Computed values

## ZnO in F-43m
PBEsol results
formation energy: -1.48 eV per atom
experiment: ZnO (zincite, P63mc): formation enthalpy -1.805 eV/atom (298 K)

## TiMoN in I41md
PBEsol results
resistivity ρ at 300 K: 96.9 micro-ohm cm

## SrGaSiH in P3m1, +3.6% biaxial strain in the (0001) plane
PBEsol results
cell volume per atom: 18.8 Å^3/atom
experiment: unstrained SrGaSiH (P3m1): volume 19.00 Å³/atom (diffraction)

## hexagonal HfB2
PBE results
elastic tensor component C33: 454.9 GPa
elastic tensor component C44: 261.3 GPa
Voigt-Reuss-Hill Poisson ratio ν_VRH: 0.134
v_L (polycrystal): 7.220 km/s
transverse sound velocity v_t of the polycrystalline aggregate: 4.694 km/s
Debye temperature from elastic wave velocities: 712.7 K
experiment: Poisson's ratio 0.12 (AlB2 type), Debye temperature 499 K (calorimetric, low-temperature heat capacity)